DFT results

Crystal  Symmetry  System  Method  Remark  Result  experimental value
cubic FeO$_6$Pb$_2$Ta  Fm-3m  -  HSE  not the ground state  highest spin magnetic moment among all atomic sites 4.251 μB  FeO6Pb2Ta (alloy, R3m): ordered moment = 3.08 μB (for Fe, 10 K, neutron powder diffraction)
CdCl2-type NiI2  R-3m  -  rev-vdW-DF2  not the ground state  highest spin magnetic moment among all atomic sites 1.201 μB  ordered moment = 1.6 μB (for Ni, 4.2 K, neutron diffraction)
monoclinic O$_4$TiV  P2$_1$/m  -  PBE+U  -  highest spin magnetic moment among all atomic sites 1.005 μB  -
kieserite-type H$_2$NiO$_5$Se  -  -  RPBE+U  -  highest spin magnetic moment among all atomic sites 1.839 μB  -
monoclinic Mn$_2$STe  Cm  -  r²SCAN+rVV10  -  highest spin magnetic moment among all atomic sites 4.498 μB  -
orthorhombic NbO$_8$TaV$_2$  C222  (001) in-plane biaxial strain of -1.5%  GGA-PBE  -  highest spin magnetic moment among all atomic sites 1.751 μB; E(ε) − E(0) 3.602 meV atom⁻¹; ⟨σ$_∥$⟩ (tension positive) -2.682 GPa  -
SrLuNi4O7  Cmc21  -  PBE+U  -  highest spin magnetic moment among all atomic sites 2.050 μB  -
monoclinic AlCrFeSb  P2$_1$  -1% strain applied along the [001] axis  GGA-PBE  -  highest spin magnetic moment among all atomic sites 2.130 μB; E(ε) − E(0) 0.720 meV atom⁻¹; uniaxial tensile stress (negative in compression) -1.552 GPa  -
In6VGe2O9  I4/mmm  -  PBE+U  -  highest spin magnetic moment among all atomic sites 2.590 μB  -
orthorhombic O$_6$Pb$_2$SbV  Amm2  -  HSEsol  -  highest spin magnetic moment among all atomic sites 1.645 μB  -
Sr2TiMnO6  P4/mmm  -1% uniaxial strain along [100]  GGA-PBEsol  not the ground state  highest spin magnetic moment among all atomic sites 2.683 μB; E(ε) − E(0) 1.024 meV atom⁻¹; uniaxial tensile stress (negative in compression) -3.004 GPa  -
trigonal CdEuP$_2$Zn  P3m1  (11-20) in-plane biaxial strain of +1.5%  PW91  -  highest spin magnetic moment among all atomic sites 6.742 μB  -
tetragonal CoO$_7$RuSr$_3$  I4mm  -  PBE+U  -  highest spin magnetic moment among all atomic sites 2.870 μB  -
tetragonal F$_2$V  P4$_2$/mnm  -  DFT-LDA  -  highest spin magnetic moment among all atomic sites 3.036 μB  -
trigonal Ag$_2$AlCo  P3m1  -  GGA-PBE  doubtful  highest spin magnetic moment among all atomic sites 1.125 μB  -
monoclinic Cs$_6$Fe$_2$O$_5$  C2/m  -  PBE+U  -  highest spin magnetic moment among all atomic sites 3.650 μB  -
hedenbergite (CaFeO$_6$Si$_2$)  -  -0.75% strain applied along the [001] axis  r²SCAN  -  highest spin magnetic moment among all atomic sites 3.679 μB; E(ε) − E(0) 0.186 meV atom⁻¹; uniaxial tensile stress (negative in compression) -1.217 GPa  -
monoclinic Cs$_3$Mn$_8$O$_{17}$  C2/m  -  PBE+U  -  highest spin magnetic moment among all atomic sites 3.600 μB  -
G-phase Ge$_7$Ni$_{16}$Ti$_6$  -  -  GGA-PBE  -  highest spin magnetic moment among all atomic sites 0.000 μB  -
FeMnP$_2$S$_6$  -  atomically thin sheet  GGA-PBEsol  -  highest spin magnetic moment among all atomic sites 3.979 μB  -
tetragonal HfO$_6$Pb$_2$Ru  I4mm  -  GGA-PBEsol  doubtful  highest spin magnetic moment among all atomic sites 1.357 μB  -
monoclinic Fe$_2$GdNi$_6$Si$_3$  C2/c  -  PBE+U  -  highest spin magnetic moment among all atomic sites 6.910 μB  -
westerveldite (AsFe)  -  -  GGA-PBE  -  highest spin magnetic moment among all atomic sites 0.876 μB  ordered moment = 0.5 μB (MnP type, for Fe, double-helical magnetic order)
tetragonal CrF$_7$K$_3$  P4/mbm  FM spin arrangement  GGA-PBEsol  -  highest spin magnetic moment among all atomic sites 1.859 μB  -
orthorhombic Co$_2$Fe$_2$LuPb$_2$  Pnnm  -  GGA-PBE  -  highest spin magnetic moment among all atomic sites 2.500 μB  -
hexagonal Co$_2$In$_9$K  P6/mmm  -  GGA-PBE  -  highest spin magnetic moment among all atomic sites 0.000 μB  -
tetragonal Ge$_3$K$_2$MgNi$_4$  I4/mmm  -  GGA-PBE  -  highest spin magnetic moment among all atomic sites 0.000 μB  -
rhombohedral Ba$_2$LaO$_6$Ru  R-3  -  PW91  not the ground state  highest spin magnetic moment among all atomic sites 1.967 μB  Ba2LaO6Ru (P-1): ordered moment = 1.96 μB (powder, for Ru, neutron diffraction)
rhombohedral BiCr$_2$O$_6$Y  R3  (0001) in-plane biaxial strain of +2.4%  GGA-PBE  -  highest spin magnetic moment among all atomic sites 2.715 μB; E(ε) − E(0) 9.560 meV atom⁻¹; ⟨σ$_∥$⟩ (tension positive) 5.111 GPa  -
TaCo7  P4/mmm  on the lattice of MnCo7  GGA-PBEsol  -  highest spin magnetic moment among all atomic sites 1.657 μB  -
monoclinic Hf$_2$O$_8$TiV  C2/m  (001) in-plane biaxial strain of -1.6%  GGA-PBEsol  -  highest spin magnetic moment among all atomic sites 0.947 μB; E(ε) − E(0) 5.555 meV atom⁻¹; ⟨σ$_∥$⟩ (tension positive) -4.575 GPa  -
CuCrO2  C2/m  -  HSE03  -  highest spin magnetic moment among all atomic sites 2.870 μB  CuCrO2 (R-3m): ordered moment = 2.8 μB (single crystal, for Cr, 5 K, neutron diffraction)